Calculated properties

Q: What does r²SCAN give for HfPt2S2Se4 (P3m1)?
A: The computed minimum direct energy gap is 1.146 eV.

Task: estimate the N12 result for Y3CuO6 (P-1).
Answer: computed minimum direct energy gap 0.873 eV

Task: estimate the HSE06+D3(BJ) result for AlS (aluminum monosulfide) (Cmcm) (at the lattice parameters of GaS).
Answer: computed minimum direct energy gap 3.144 eV and direction-averaged hole mass mh (harmonic mean) 0.562 m₀

Q: What does HSE03 give for Na2Se5 (C2/m)?
A: The computed minimum direct energy gap is 1.403 eV and the median photon energy hν for optical transitions is 3.201 eV.

Task: estimate the r²SCAN result for PbSrPBr (R3m).
Answer: computed minimum direct energy gap 1.739 eV

Task: estimate the r²SCANh result for C4H20Cl6Ir2O6 (P-1) (-0.8% biaxial strain parallel to (001)).
Answer: computed minimum direct energy gap 3.432 eV

Q: What does rVV10 give for C14H10Br2 (P2_1/c) (P = 1 GPa)?
A: The computed minimum direct energy gap is 3.099 eV.

Q: What does evGW0@r²SCAN give for HfGeO4 (hafnium germanate) (I-4m2)?
A: The computed minimum direct energy gap is 5.999 eV.

Task: estimate the HSE06 result for Bi3SbO2S4 (Cm) (P = 1.5 GPa).
Answer: computed minimum direct energy gap 1.973 eV

Q: What does HSE06 give for NaCu2VS4 (P-42m)?
A: The computed minimum direct energy gap is 2.186 eV.

Q: What does SOGGA give for Ca2CdAsBi (Cmc2_1)?
A: The computed minimum direct energy gap is 0.175 eV.

Q: What does PBEsol give for NaAg2GaCl6 (R3) (at the lattice parameters of NaAg2InCl6)?
A: The computed minimum direct energy gap is 1.647 eV.

Q: What does r²SCAN+D3(BJ) give for Kr (krypton) (Im-3m)?
A: The computed minimum direct energy gap is 8.039 eV.
In the lab, Kr (solid, Fm-3m) shows a band gap of 11.7 eV (20 K, optical absorption).

Task: estimate the DSH result for LiCu2InTiSe4 (P-42m).
Answer: computed minimum direct energy gap 2.445 eV

Task: estimate the evGW@r²SCAN result for AlSH (P1) (at the lattice parameters of GaSH).
Answer: computed minimum direct energy gap 4.842 eV

Task: estimate the HSE06 result for MgZn4Se2Te3 (R3m).
Answer: computed minimum direct energy gap 1.613 eV

Q: What does rVV10 give for C2H6Hg (P2_1/c)?
A: The computed minimum direct energy gap is 3.788 eV.

Q: What does N12-SX give for CsRbCaFeH6 (P3m1)?
A: The computed minimum direct energy gap is 2.275 eV.

Q: What does PBEsol give for ZnGaAsS (R3m)?
A: The computed minimum direct energy gap is 0.883 eV.

Task: estimate the PBE0 result for HgMgTe2 (P63mc).
Answer: computed minimum direct energy gap 1.657 eV

Q: What does HSE06+D3 give for W3S2Se2Te2 (P3m1)?
A: The computed minimum direct energy gap is 1.972 eV and the direction-averaged hole mass mh (harmonic mean) is 1.018 m₀.

Q: What does evGW0@r²SCAN give for RbNbI5Cl (P1)?
A: The computed minimum direct energy gap is 1.937 eV.

Q: What does HSE06 give for beta-cristobalite SiO2 (I-42d) (-1.2% biaxial strain in the (100) plane)?
A: The computed minimum direct energy gap is 7.706 eV, the energy relative to the unstrained structure is 1.745 meV per atom and the average in-plane stress (tensile positive) is -1.204 GPa.
Experiment gives unstrained SiO2 (P42/mnm) an optical gap of 8.75 eV (single crystal, 290 K, optical absorption threshold).

Task: estimate the HSE06 result for La2Mo4O15 (P2_1/c) (-0.5% biaxial strain parallel to (001)).
Answer: computed minimum direct energy gap 4.689 eV

Task: estimate the r²SCAN+D4 result for Xe (xenon) (Im-3m).
Answer: computed minimum direct energy gap 6.928 eV
When Xe (Fm-3m) is measured, the band gap is 9.33 eV (limit of the j=3/2 exciton series).

Task: estimate the HSE06 result for La2CdPtO6 (R-3).
Answer: computed minimum direct energy gap 3.470 eV

Task: estimate the HSE06 result for CdSe (cadmium selenide) (Fm-3m) (remark: doubtful).
Answer: computed minimum direct energy gap 1.796 eV
In the lab, CdSe (hexagonal, P63mc) shows a band gap of 1.74 eV.

Q: What does r²SCAN50 give for tetragonal tungsten trioxide (P4/nmm) (under +4.5% shear between [100] and [001])?
A: The computed minimum direct energy gap is 4.726 eV.
As measured, unstrained WO3 (P21/c) has a smallest direct gap of 3.5 eV (direct optical gap, photoelectrochemical).

Task: estimate the TASK result for NiPt3O8 (P-3m1).
Answer: computed minimum direct energy gap 1.013 eV

Task: estimate the HSE06+D3 result for CO2 (Pbcn) (at 1.5 GPa).
Answer: computed minimum direct energy gap 8.441 eV

Task: estimate the r²SCAN result for CaZnCdTeO6 (R3).
Answer: computed minimum direct energy gap 2.508 eV

Q: What does HSE06 give for ScHfTaO6 (P-31c) (-0.75% biaxial strain parallel to (0001))?
A: The computed minimum direct energy gap is 5.455 eV, the energy relative to the unstrained structure is 1.897 meV per atom and the average in-plane stress (tensile positive) is -3.174 GPa.